Simulation summary

- SbB$_{5}$P$_{6}$ (Amm2, No. 38): GFN1-xTB (tight binding) volume 17.1 Å³ per atom
- InSn (C2/m, No. 12): PBE volume 28.4 Å³ per atom
- CaZrO3 (R-3): rigid-ion Morse (force field) volume 13.9 Å³ per atom [experimental value: CaZrO3 (Pm-3m): volume 12.99 Å³/atom (diffraction)]
- ordered Zr$_{0.75}$Ti$_{0.25}$S$_{2}$ (Pmm2, No. 25): LDA volume 18.9 Å³ per atom